{"formula": "SnSiSSe3", "case": "two-dimensional crystal", "xc": "HSE06", "computed band gap [eV]": 0.91}
{"formula": "hexagonal K3Sb", "xc": "PET-OMAD-S (machine-learned potential)", "volume [Å³/atom]": 41.7, "expt.": "volume = 42.02 Å³/atom (diffraction)"}
{"formula": "MnCoPt3Ni3", "sg": "Pmm2", "xc": "PET-OMat-S (machine-learned potential)", "volume [Å³/atom]": 13.1}
{"formula": "Zn6SeSTe4", "sg": "P3", "xc": "Stillinger-Weber (force field)", "bulk modulus [GPa]": 76}
{"formula": "MgLa2O4", "sg": "I4/mmm", "case": "+2.4% uniaxial strain along [110]", "xc": "LDA", "remark": "doubtful", "hole mass (harmonic mean over directions) [m_e]": 1.752}
{"formula": "NiAl", "sg": "R-3m", "case": "started as C2/m", "xc": "PET-OMAD-S (machine-learned potential)", "shear modulus (Hill average) [GPa]": 60.70, "Young's modulus (Hill average) [GPa]": 158.7, "elastic constant C11 [GPa]": 218.1, "elastic constant C12 [GPa]": 95.43, "elastic constant C13 [GPa]": 71.03, "elastic constant C33 [GPa]": 334.6, "expt.": "NiAl (B2, Pm-3m): shear modulus = 71.5 GPa (298 K); NiAl (Pm-3m): Young's modulus = 184 GPa (293 K)"}
{"formula": "KTaO3", "sg": "Pm-3m", "case": "+2.4% biaxial strain in the (111) plane, other dimensions held", "xc": "r²SCAN", "computed smallest direct gap [eV]": 3.009, "expt.": "unstrained KTaO3 (Pm-3m): smallest direct gap = 4.35 eV (single crystal, spectroscopic ellipsometry)"}
{"formula": "PbMgBr2I2", "sg": "Pmm2", "case": "on the lattice of CdMgBr2I2", "xc": "HSE06@PBE", "computed band gap [eV]": 2.74}
{"formula": "ordered Hf0.75Ti0.25N", "sg": "Pm-3m", "case": "+1.5% uniaxial strain along [111]", "xc": "AM05", "density of states within about 0.2 eV of the Fermi level [states/eV per atom]": 0.384}
{"formula": "PbMgO2", "sg": "P4mm", "xc": "rev-vdW-DF2", "electron effective mass [m_e]": 0.58}
{"formula": "AlCu", "sg": "R-3m", "xc": "GGA-PBE", "volume [Å³/atom]": 13.8, "expt.": "AlCu (C2/m): volume = 14.03 Å³/atom (diffraction)"}
{"formula": "Na2TaNbO6", "sg": "Fm-3m", "xc": "LDA", "computed band gap [eV]": 1.85}
{"formula": "ordered Hg0.5Zn0.5Te", "sg": "P-4m2", "xc": "GGA-PBE", "shear modulus (Hill average) [GPa]": 16.74, "Young's modulus (Hill average) [GPa]": 43.97, "elastic constant C11 [GPa]": 65.04, "elastic constant C12 [GPa]": 20.18, "elastic constant C13 [GPa]": 32.35}
{"formula": "ZnTe", "sg": "F-43m", "case": "+0.75% biaxial strain in the (001) plane", "xc": "AM05", "remark": "doubtful", "mean electronic relative permittivity": 9.191, "expt.": "unstrained ZnTe (F-43m): electronic permittivity = 7.3 (optical dielectric constant)"}
{"formula": "Mg3SeTe2", "sg": "P3m1", "xc": "r2SCAN+D3(BJ)", "formation energy [eV/atom]": -1.15}
{"formula": "InBNP", "sg": "P3m1", "xc": "PBE+D3(BJ)", "formation energy [eV/atom]": 0.38}